DFT results

SnSiTe3 (space group P-31m); r²SCAN+rVV10; average volume per atom 31.5 Å3/atom
Sr2MnSnO6 (space group Fm-3m); r²SCANh; average volume per atom 12.0 Å3/atom
Sr2Ta5O9 (space group P4/mmm); r²SCAN; average volume per atom 12.9 Å3/atom
Li2Sr9Zn4O14 (space group C2/m); HSE; average volume per atom 15.3 Å3/atom
delafossite CuScO2 (space group R-3m); r²SCANh; average volume per atom 12.7 Å3/atom; vs observed: volume 12.75 Å³/atom (diffraction)
SrPd (space group Cmcm); r²SCAN; average volume per atom 27.1 Å3/atom
MgCoF6 (space group R-3m), no spin; r²SCAN+U; average volume per atom 10.1 Å3/atom
Li3V5O8 (space group R-3m); r²SCAN; average volume per atom 8.9 Å3/atom
TlScS2 (space group P63/mmc); r²SCAN; average volume per atom 23.2 Å3/atom
Ba4Ti11O26 (space group P1); r²SCAN+U; average volume per atom 13.1 Å3/atom
PbS (space group Pm-3m); r²SCAN; average volume per atom 24.1 Å3/atom; vs observed: PbS (Fm-3m): volume 26.15 Å³/atom (diffraction)
Sr5Nb4O15 (space group P-3c1); HSE; average volume per atom 13.3 Å3/atom; vs observed: volume 13.30 Å³/atom (293 K, diffraction)
cubic KAlO2; r²SCAN; average volume per atom 15.9 Å3/atom; vs observed: KAlO2 (Pbca): volume 14.35 Å³/atom (300 K, diffraction)
LiCoMnO4 (space group Imma); r²SCAN; average volume per atom 9.2 Å3/atom
W5Si3 (space group I4/mcm); r²SCAN; average volume per atom 14.3 Å3/atom
HfTe (space group P4/nmm); optB86b-vdW; average volume per atom 24.2 Å3/atom